Computed values

HSE06 hybrid DFT gives a neutral interstitial Cu atom (Cu_i) in silver orthotellurate (No. 148) (simulation box of 26 atoms) a calculated maximum gap around the Fermi energy of 0.372 eV and a calculated energy separation between the highest filled and lowest empty states of 0.000 eV. r2SCAN meta-GGA gives Zn3Cd2S2Se3 (No. 44) a calculated maximum gap around the Fermi energy of 1.485 eV and a calculated energy separation between the highest filled and lowest empty states of 1.485 eV. r2SCAN meta-GGA predicts that SnTiS4 (No. 164) has a calculated maximum gap around the Fermi energy of 0.558 eV and a calculated energy separation between the highest filled and lowest empty states of 0.558 eV. DFT (PBEsol) gives a neutral B-on-As antisite (B_As) in GaBPAs (No. 160) ((0001) biaxial strain ε = -1.2% (indexed on the ordered crystal's axes), 28 atoms per cell) a calculated maximum gap around the Fermi energy of 0.343 eV and a calculated energy separation between the highest filled and lowest empty states of 0.000 eV. HSE06 hybrid DFT predicts that wurtzite gallium(III) arsenide (No. 186) has a calculated maximum gap around the Fermi energy of 1.370 eV and a calculated energy separation between the highest filled and lowest empty states of 1.370 eV. Measurements on GaAs (F-43m) find a band gap of 1.42 eV (300 K). HSE06 hybrid DFT gives YbBr2 (Pbca) (remark: doubtful: two programs disagree under PBEsol) a calculated maximum gap around the Fermi energy of 3.142 eV and a calculated energy separation between the highest filled and lowest empty states of 3.142 eV. HSE06 hybrid DFT predicts that a neutral O self-interstitial (O_i) in CuYO3 (No. 62) (simulation box of 40 atoms) has a calculated maximum gap around the Fermi energy of 0.996 eV, a calculated energy separation between the highest filled and lowest empty states of 0.996 eV, a net spin magnetization integrated over the cell of 2 μB and a maximum site-projected spin moment of 0.686 μB. HISS predicts that substitutional P on the As site (P_As) (site 3 of 4) in GaIn2As2Sb (No. 25) (1 out of 8) has a calculated maximum gap around the Fermi energy of 0.636 eV and a calculated energy separation between the highest filled and lowest empty states of 0.636 eV. r2SCAN meta-GGA predicts that substitutional Sn on the Al site (Sn_Al) in Al2GaP2Sb (No. 119) (1 out of 10) has a calculated maximum gap around the Fermi energy of 0.929 eV and a calculated energy separation between the highest filled and lowest empty states of 0.000 eV. GW (G₀W₀@r2SCAN) predicts that substitutional As on the Cu site (As_Cu) in wurtzite-stannite copper zinc silicon selenide (1 out of 8) has a calculated maximum gap around the Fermi energy of 1.312 eV and a calculated energy separation between the highest filled and lowest empty states of 1.312 eV. As measured, undoped Cu2ZnSiSe4 (wurtz-stannite, Pmn21) has a band gap of 2.2 eV (indirect, E parallel to c, extrapolated to 0 K). SCAN0 gives SnMgO2 (No. 42) a calculated maximum gap around the Fermi energy of 4.550 eV and a calculated energy separation between the highest filled and lowest empty states of 4.550 eV. HSE06 hybrid DFT gives substitutional Sc on the Be site (Sc_Be) in beryllium diphosphide (No. 92) (1 out of 16) a calculated maximum gap around the Fermi energy of 1.844 eV and a calculated energy separation between the highest filled and lowest empty states of 0.000 eV. DD-RSH-CAM predicts that substitutional In on the Zn site (In_Zn) in ZnBeI4 (No. 23) (1 out of 8) has a calculated maximum gap around the Fermi energy of 2.062 eV, a calculated energy separation between the highest filled and lowest empty states of 1.916 eV, a net spin magnetization integrated over the cell of 1 μB and a maximum site-projected spin moment of 0.317 μB. r2SCAN+D3(BJ)-ATM predicts that NbLiTe2 (No. 194) has a calculated maximum gap around the Fermi energy of 0.624 eV and a calculated energy separation between the highest filled and lowest empty states of 0.624 eV. DFT (PBEsol) predicts that InSc3Y2N6 (No. 47) has a calculated maximum gap around the Fermi energy of 0.336 eV and a calculated energy separation between the highest filled and lowest empty states of 0.336 eV. HSE06 hybrid DFT gives a neutral O vacancy (next to 1 Mn and 2 Ti) in TiMnO4 (Cccm) (36-atom cell) a calculated maximum gap around the Fermi energy of 1.386 eV, a calculated energy separation between the highest filled and lowest empty states of 1.193 eV, a net spin magnetization integrated over the cell of 18 μB and a maximum site-projected spin moment of 3.320 μB. MVS gives Ge6STe5 (No. 1) a calculated maximum gap around the Fermi energy of 0.489 eV and a calculated energy separation between the highest filled and lowest empty states of 0.489 eV. HSE06 hybrid DFT predicts that substitutional Al on the Hg site (Al_Hg) (site 2 of 2) in Hg3CdTe4 (No. 31) (1 out of 12) has a calculated maximum gap around the Fermi energy of 0.431 eV and a calculated energy separation between the highest filled and lowest empty states of 0.000 eV. r2SCAN meta-GGA gives w-boron nitride (No. 186) a calculated maximum gap around the Fermi energy of 5.722 eV and a calculated energy separation between the highest filled and lowest empty states of 5.722 eV. Experimentally, BN (hexagonal, P63/mmc) has a band gap of 5.8 eV (direct). HSE06 hybrid DFT predicts that Sc substituting for Sb in rhombohedral Sb2Te3 (R-3m) (1 in 14) has a calculated maximum gap around the Fermi energy of 0.904 eV and a calculated energy separation between the highest filled and lowest empty states of 0.904 eV. As measured, undoped Sb2Te3 (R-3m) has a band gap of 0.28 eV. MN15 gives substitutional Hf on the La site (Hf_La) (site 1 of 2) in MnLa4OSe6 (No. 186) (1 out of 8) a calculated maximum gap around the Fermi energy of 1.866 eV, a net spin magnetization integrated over the cell of 9 μB and a maximum site-projected spin moment of 4.344 μB. r2SCAN0 predicts that Ga2In4As3Sb3 (No. 156) (remark: doubtful) has a calculated maximum gap around the Fermi energy of 0.419 eV and a calculated energy separation between the highest filled and lowest empty states of 0.419 eV. DD-RSH-CAM gives Cs2TaSI5 (I4mm) a calculated maximum gap around the Fermi energy of 2.580 eV and a calculated energy separation between the highest filled and lowest empty states of 2.580 eV. HSE06 hybrid DFT gives substitutional Zn on the In site (Zn_In) in CuAu-ordered copper indium sulfide (1 out of 8) a calculated maximum gap around the Fermi energy of 1.286 eV and a calculated energy separation between the highest filled and lowest empty states of 0.000 eV. As measured, undoped CuInS2 (phase not stated) has a band gap of 1.45 eV (photocathode material). r2SCAN meta-GGA predicts that BiGaMg2O6 (No. 146) has a calculated maximum gap around the Fermi energy of 3.014 eV and a calculated energy separation between the highest filled and lowest empty states of 1.778 eV. HSE06 hybrid DFT predicts that Cu2Ba3Rb2Sb2S10 (No. 12) has a calculated maximum gap around the Fermi energy of 2.382 eV and a calculated energy separation between the highest filled and lowest empty states of 2.382 eV. DD-PBE0 predicts that Ga2CdSiO6 (No. 164) has a calculated maximum gap around the Fermi energy of 2.963 eV and a calculated energy separation between the highest filled and lowest empty states of 2.963 eV. HSE06 hybrid DFT predicts that a neutral vacancy on the Ba sublattice (V_Ba) in RuLaBa2O6 (No. 2) (simulation box of 30 atoms) (remark: not the ground state; doubtful) has a calculated maximum gap around the Fermi energy of 0.967 eV. HSE06 hybrid DFT gives a neutral interstitial H atom (H_i) in HgCd2S3 (No. 186) (simulation box of 36 atoms) (remark: doubtful: the k-mesh, or the interpolation on it, may be too coarse) a calculated maximum gap around the Fermi energy of 0.864 eV. DD-PBE0 gives Al substituting for W (site 2 of 2) in monoclinic WO3 (P21/c) (1 in 8) (remark: doubtful) a calculated maximum gap around the Fermi energy of 1.748 eV. In the lab, undoped WO3 (P21/c) shows a band gap of 2.8 eV (approximate). HISS predicts that ZnInYS3 (No. 63) has a calculated maximum gap around the Fermi energy of 2.870 eV and a calculated energy separation between the highest filled and lowest empty states of 2.870 eV. HSE06 hybrid DFT predicts that Ag substituting for Zn in ZnMn3O7 (R-3) (1 in 4) (remark: not the ground state) has a calculated maximum gap around the Fermi energy of 1.706 eV, a calculated energy separation between the highest filled and lowest empty states of 1.110 eV, a net spin magnetization integrated over the cell of 35 μB and a maximum site-projected spin moment of 2.999 μB.